MoCuNi2 (Pmm2)
functional: r²SCAN
average volume per atom: 12.0 Å³/atom

Ru2AgCu3 (Amm2)
functional: PET-OMat-S (machine-learned potential)
average volume per atom: 13.8 Å³/atom

chlorine trifluoride (ClF3) (Cmc21)
functional: PBEsol+D3
average volume per atom: 13.9 Å³/atom
lab value: ClF3 (P21/c): volume 16.09 Å³/atom (diffraction)

Hf2NiAl (Pmm2)
functional: GGA-PBEsol
average volume per atom: 17.1 Å³/atom

GeSb3 (R-3m)
functional: SevenNet-l3i5 (machine-learned potential)
average volume per atom: 29.7 Å³/atom

ScAu4 (I4/m), +2.4% uniaxial strain along [110]
functional: GGA-PBEsol
average volume per atom: 17.3 Å³/atom

trigonal selenium, biaxial ε∥ = -0.8%, (11-20) plane
functional: MACE-MPA-0+D3(BJ) (machine-learned potential)
average volume per atom: 28.5 Å³/atom
lab value: unstrained Se (P3221): volume 27.10 Å³/atom (diffraction)

TiZrS3Se (Pm)
functional: rVV10
average volume per atom: 22.2 Å³/atom

CoNi3Cu2Sn2 (Fmmm), at 3 GPa
functional: GGA-PBEsol
average volume per atom: 12.5 Å³/atom

Cs3AuBr2 (I4/mmm)
functional: HSE
average volume per atom: 50.2 Å³/atom

Ir2Rh2Cu (Cm)
functional: HISS
average volume per atom: 13.3 Å³/atom

CaCuTeF (P4/nmm), biaxial ε∥ = +0.75%, (001) plane
functional: r²SCAN
average volume per atom: 18.9 Å³/atom